Simulation summary

Task: estimate the r2SCAN result for Ba substituting for Sr in SrYIr4 (F-43m) (1 in 4).
Answer: a 7.635 Å, mean dopant-site bond length (CN = 16) 3.236 Å and relative change in mean atomic volume 0.867 %

Q: What does PBEsol give for Sb substituting for Sn in Pb8Sn2S5Se5 (P-1) (1 in 4)?
A: The a is 4.219 Å, the unit-cell parameter b is 7.325 Å, the lattice parameter c is 17.39 Å, the mean dopant-site bond length (CN = 6) is 2.849 Å and the relative change in mean atomic volume is 0.418 %.

Task: estimate the HSE06 result for Li2YO6I (R-3).
Answer: a 5.129 Å, lattice parameter c 15.13 Å, density 4.706 g/cm3, average nearest-neighbor distance 1.925 Å and minimum interatomic distance 1.865 Å

Q: What does r2SCAN give for a substitutional Au impurity at the Ni site in Rh3NiZn4 (P4/mmm, tetragonal) (1 in 4)?
A: The a is 2.986 Å, the lattice parameter c is 11.77 Å, the mean dopant-site bond length (CN = 8) is 2.617 Å and the relative change in mean atomic volume is 1.872 %.

Task: estimate the r2SCAN result for Pd3S (Cmcm, orthorhombic).
Answer: a 7.358 Å, unit-cell parameter b 5.353 Å, lattice parameter c 6.409 Å, density 9.245 g/cm3, average nearest-neighbor distance 2.321 Å and minimum interatomic distance 2.300 Å
Experimentally, Pd3S (orthorhombic high-temperature phase, Ama2) has a density of 9.58 g/cm³ (quenched, direct density measurement).

Task: estimate the PBEsol result for Mo substituting for Si (site 2 of 3) in TaSi3C4 (P3m1) (1 in 12).
Answer: a 3.153 Å, lattice parameter c 10.63 Å, mean dopant-site bond length (CN = 4) 2.015 Å and relative change in mean atomic volume 1.184 %

Q: What does r2SCAN give for Ag2ZnSiO4 (I-4, tetragonal)?
A: The a is 4.999 Å, the lattice parameter c is 8.286 Å, the density is 5.985 g/cm3, the average nearest-neighbor distance is 1.864 Å and the minimum interatomic distance is 1.638 Å.

Task: estimate the r2SCAN result for a substitutional W impurity at the Mo site in rocksaline MgMoN2 (1 in 8).
Answer: a 2.910 Å, lattice parameter c 10.53 Å, mean dopant-site bond length (CN = 6) 2.108 Å and relative change in mean atomic volume 0.065 %

Task: estimate the r2SCAN result for Al substituting for Sn (next to 2 Ge and 2 Si) in Sn2GeSi9 (P1) (1 in 4).
Answer: a 3.894 Å, unit-cell parameter b 6.956 Å, lattice parameter c 10.54 Å, mean dopant-site bond length (CN = 4) 2.456 Å and relative change in mean atomic volume -1.575 %

Q: What does r2SCAN give for Hf substituting for Zr (site 2 of 2) in CaZr3N4 (P63/mmc) (1 in 18)?
A: The a is 3.264 Å, the lattice parameter c is 21.87 Å, the mean dopant-site bond length (CN = 6) is 2.238 Å and the relative change in mean atomic volume is -0.139 %.

Task: estimate the r2SCAN result for a substitutional Bi impurity at the Mg site in ordered Mg0.4Cd0.6Se0.4Te0.6 (I-4m2, tetragonal) (1 in 6).
Answer: a 4.505 Å, lattice parameter c 32.21 Å, mean dopant-site bond length (CN = 4) 3.121 Å and relative change in mean atomic volume 2.195 %

Task: estimate the r2SCAN result for a substitutional P impurity at the N site (next to 4 Ge) in HfGe5N8 (R-3m, rhombohedral) (1 in 16).
Answer: a 5.998 Å, lattice parameter c 14.95 Å, mean dopant-site bond length (CN = 4) 2.254 Å and relative change in mean atomic volume 4.945 %

Task: estimate the r2SCAN result for chalcopyrite magnesium silicon arsenide.
Answer: a 5.916 Å and lattice parameter c 10.69 Å
When MgSiAs2 (I-42d) is measured, a = 5.908, c = 10.6 Å.

Task: estimate the r2SCAN result for a substitutional Sn impurity at the Al site (8-fold site) in LaPt4Al3 (R-3m, rhombohedral) (1 in 21).
Answer: a 4.283 Å, lattice parameter c 27.02 Å, mean dopant-site bond length (CN = 8) 2.660 Å and relative change in mean atomic volume 0.979 %

Task: estimate the r2SCAN result for a substitutional Zr impurity at the Sc site (8-fold site) in Sc3NiC4 (Immm, orthorhombic) (1 in 12).
Answer: a 3.446 Å, unit-cell parameter b 4.369 Å, lattice parameter c 11.85 Å, mean dopant-site bond length (CN = 8) 2.389 Å and relative change in mean atomic volume 0.405 %

Q: What does r2SCAN give for güggenite (MgCu2O3)?
A: The a is 4.014 Å, the unit-cell parameter b is 9.363 Å and the lattice parameter c is 3.183 Å.
Experimentally, it has a = 4, b = 9.35, c = 3.19 Å (diffraction, on the paper's own axes).

Q: What does r2SCAN give for a substitutional Ni impurity at the In site in indium monophosphide (1 in 16)?
A: The a is 5.859 Å, the mean dopant-site bond length (CN = 4) is 2.285 Å and the relative change in mean atomic volume is -2.429 %.

Q: What does r2SCAN give for a substitutional Li impurity in hcp metallic silver (1 in 36)?
A: The a is 2.896 Å, the lattice parameter c is 4.758 Å, the mean dopant-site bond length (CN = 12) is 2.883 Å and the relative change in mean atomic volume is -0.383 %.

Task: estimate the r2SCAN result for a substitutional F impurity at the O site (next to 2 Sc, 1 V and 1 Zn) in ScZnVO4 (Imma, orthorhombic) (1 in 16).
Answer: a 5.899 Å, unit-cell parameter b 6.180 Å, lattice parameter c 8.651 Å, mean dopant-site bond length (CN = 4) 2.192 Å and relative change in mean atomic volume 1.188 %

Q: What does r2SCAN give for a substitutional Mo impurity at the Ta site (site 3 of 3) in VTaC2 (P3, trigonal) (1 in 9)?
A: The a is 5.169 Å, the lattice parameter c is 5.797 Å, the mean dopant-site bond length (CN = 6) is 2.200 Å and the relative change in mean atomic volume is -0.630 %.

Task: estimate the r2SCAN result for a substitutional Ag impurity at the Cu site in Ca2Pt3CuGa4 (P-4m2, tetragonal) (1 in 4).
Answer: a 4.261 Å, lattice parameter c 10.30 Å, mean dopant-site bond length (CN = 4) 2.607 Å and relative change in mean atomic volume 0.750 %

Q: What does r2SCAN give for Fe substituting for Ru (site 1 of 2) in Ba4Ru3O10 (Cmce) (1 in 6)?
A: The a is 5.799 Å, the unit-cell parameter b is 13.21 Å, the lattice parameter c is 13.05 Å, the mean dopant-site bond length (CN = 6) is 1.928 Å and the relative change in mean atomic volume is -0.534 %.

Task: estimate the r2SCAN result for BaZn3Al4 (P4/mmm, tetragonal).
Answer: a 4.369 Å and lattice parameter c 8.471 Å

Task: estimate the r2SCAN result for K2ScBiTe4 (P2/m, monoclinic).
Answer: a 7.750 Å, unit-cell parameter b 4.431 Å and lattice parameter c 8.541 Å

Task: estimate the PBEsol result for Ti3Ni13 (P-6m2, hexagonal).
Answer: a 5.004 Å and lattice parameter c 8.160 Å

Task: estimate the r2SCAN result for a substitutional Zr impurity at the La site in LiLa2FeO6 (R-3, rhombohedral) (1 in 8) (remark: not the ground state).
Answer: a 5.455 Å, lattice parameter c 13.08 Å and relative change in mean atomic volume 0.197 %

Task: estimate the r2SCAN+rVV10 result for NbMoS2Se2 (Imm2, orthorhombic).
Answer: a 3.322 Å, unit-cell parameter b 25.38 Å and lattice parameter c 5.750 Å

Task: estimate the r2SCAN result for Y3NiZn2 (P2/m).
Answer: a 4.968 Å, unit-cell parameter b 3.495 Å, lattice parameter c 7.774 Å, density 5.923 g/cm3, average nearest-neighbor distance 2.966 Å and average nearest-neighbor distance around Y (CN = 14) 3.229 Å

Task: estimate the HSE06 result for a substitutional Br impurity at the F site in ReO3-type scandium(III) fluoride (1 in 24).
Answer: a 4.021 Å, mean dopant-site bond length (CN = 2) 2.589 Å and relative change in mean atomic volume -0.987 %

Task: estimate the r2SCAN result for Y substituting for Hf in Hf2Cr3Si (P63/mmc) (8.33% Y).
Answer: a 4.968 Å, lattice parameter c 8.283 Å, mean dopant-site bond length (CN = 16) 2.996 Å and relative change in mean atomic volume 0.994 %

Q: What does HSE06 give for Cs2TlSb (P21/m)?
A: The a is 7.871 Å, the unit-cell parameter b is 4.802 Å, the lattice parameter c is 11.26 Å, the density is 4.861 g/cm3, the average nearest-neighbor distance is 3.459 Å and the conventional unit-cell parameter β is 108.2 degrees.

Task: estimate the r2SCAN result for a substitutional Sb impurity at the Sn site in Cu2CdSnS3Se (Cm, monoclinic) (1 in 4).
Answer: a 7.980 Å, unit-cell parameter b 8.012 Å, lattice parameter c 6.837 Å, mean dopant-site bond length (CN = 4) 2.582 Å and relative change in mean atomic volume 0.838 %